{"compound": "Sn3GeS4", "space_group": "P2/c, No. 13", "system": "on the lattice of Sn3GeSe4", "method": "HSE", "calculated minimum vertical band gap [eV]": 0.490, "experiment": "Ge0.25Sn0.75S (Pnma): smallest direct gap = 1.31 eV (nanostructure, diffuse reflectance)"}
{"compound": "Pb4STe3", "space_group": "R-3m, No. 166", "method": "HSE", "calculated minimum vertical band gap [eV]": 0.829}
{"compound": "y-YDS", "system": "+2% biaxial strain in the (001) plane, other dimensions held", "method": "TASK", "calculated minimum vertical band gap [eV]": 7.577}
{"compound": "Cs2BaPb2Te4", "space_group": "C2/m", "method": "r²SCAN", "calculated minimum vertical band gap [eV]": 1.151}
{"compound": "Rb2LiAsF6", "space_group": "Fm-3m, No. 225", "method": "MS2", "calculated minimum vertical band gap [eV]": 5.003}
{"compound": "CdHgSeTe", "space_group": "R3m, No. 160", "method": "HSE", "calculated minimum vertical band gap [eV]": 0.178}
{"compound": "NiMoF6", "space_group": "R-3", "system": "+1.2% uniaxial strain along [0001]", "method": "M06-SX", "calculated minimum vertical band gap [eV]": 2.936, "largest atomic spin magnetic moment [μB]": 1.830}
{"compound": "Sc2InAlN4", "space_group": "P4mm, No. 99", "method": "HSE", "calculated minimum vertical band gap [eV]": 1.485}
{"compound": "Si2HCl5", "space_group": "P21/c", "system": "at 0.5 GPa", "method": "HSE06+D3(BJ)", "calculated minimum vertical band gap [eV]": 6.008, "harmonic mean of the directional hole effective masses [m₀]": 2.606}
{"compound": "PdAgCuO4", "space_group": "Imma, No. 74", "method": "HSE", "remark": "doubtful", "calculated minimum vertical band gap [eV]": 0.779}
{"compound": "orthorhombic silicon(IV) sulfide", "system": "-1% uniaxial strain along [001]", "method": "rev-vdW-DF2", "calculated minimum vertical band gap [eV]": 2.851}
{"compound": "Ga2Al4As5P", "space_group": "P3m1, No. 156", "method": "HSE12", "calculated minimum vertical band gap [eV]": 2.168, "median optical transition energy [eV]": 5.455}
{"compound": "C14H12O8S4", "space_group": "P-1, No. 2", "system": "+3.6% uniaxial strain along [100]", "method": "GW (G0W0@r²SCAN)", "calculated minimum vertical band gap [eV]": 3.048}
{"compound": "CuNb13O33", "space_group": "C2/m, No. 12", "system": "+1.5% biaxial strain in the (100) plane", "method": "rSCAN", "calculated minimum vertical band gap [eV]": 1.398}
{"compound": "MgHg2ZnTe4", "space_group": "I-4", "system": "on the lattice of CdHg2ZnTe4", "method": "HSE", "calculated minimum vertical band gap [eV]": 1.206}
{"compound": "CaZrWO6", "space_group": "P312, No. 149", "method": "AM05", "calculated minimum vertical band gap [eV]": 3.622}
{"compound": "Mg2PbZnTe4", "space_group": "Pm, No. 6", "method": "r²SCAN", "calculated minimum vertical band gap [eV]": 1.812}
{"compound": "CaIn2Se4", "space_group": "P-42m, No. 111", "method": "HSE", "calculated minimum vertical band gap [eV]": 2.162, "isotropic shear modulus μ (Hill approximation) [GPa]": 8.03, "VRH Young's modulus [GPa]": 21.96, "single-crystal elastic constant C11 [GPa]": 37.24, "single-crystal elastic constant C12 [GPa]": 32.23, "single-crystal elastic constant C13 [GPa]": 18.24}
{"compound": "Li2Sc2SiS6", "space_group": "Cc, No. 9", "method": "r²SCAN", "calculated minimum vertical band gap [eV]": 2.966}
{"compound": "K2CaPbI6", "space_group": "Fm-3m, No. 225", "method": "HSE", "calculated minimum vertical band gap [eV]": 3.889, "median optical transition energy [eV]": 6.665}
{"compound": "C10H6Cl2N2S2", "space_group": "P-1, No. 2", "method": "DD-r²SCANH", "calculated minimum vertical band gap [eV]": 4.809}
{"compound": "LiAgBa2Te2F2", "space_group": "P-4m2, No. 115", "system": "on the lattice of LiAgPb2Te2F2", "method": "HSE", "calculated minimum vertical band gap [eV]": 2.913}
{"compound": "AuGaSTe", "space_group": "Cc, No. 9", "method": "DSH", "calculated minimum vertical band gap [eV]": 2.846}
{"compound": "C2H6Hg2O6S2", "space_group": "C2/c, No. 15", "system": "at 6 GPa", "method": "HSE06+D3", "calculated minimum vertical band gap [eV]": 4.221, "harmonic mean of the directional hole effective masses [m₀]": 1.635}